DFT results

Crystal	Symmetry	Case	lab value	Method	Remark	Result
oxalonitrile (C2N2)	Pbca	at 1 GPa	C2N2 (Pbca) at ambient pressure: highest zone-centre phonon = 2340 cm⁻¹ (20 K, Raman spectroscopy)	rVV10	without LO-TO splitting	highest phonon wavenumber at q = 0 (without LO–TO splitting) 2319 cm⁻¹
IrCu2Al4	Cmmm	-	-	r²SCAN	-	volume 14 Å³ per atom
Y3AlN4	R3m	lattice parameters set to In3AlN4 values	-	HISS	-	theoretical Eg 3.7 eV
platinum ditelluride (PtTe2)	Pnnm	-	PtTe2 (P-3m1): volume = 24.43 Å³/atom (diffraction)	r²SCAN+SOC	-	volume 26 Å³ per atom
AgCuZnAl	P4mm	-	-	PBEsol	-	bulk elastic modulus 124 GPa
Hf2WSb	P4/mmm	-	-	HSE06	doubtful: it includes the strain energy of another functional's geometry	formation energy -0.2 eV atom⁻¹
Hf2IrRh	Fm-3m	-	-	PBEsol	-	formation energy -0.9 eV atom⁻¹
Zn4SSe3	I-42m	[001] axis strained uniaxially by -1%	-	r²SCAN+rVV10+SOC	-	volume 22 Å³ per atom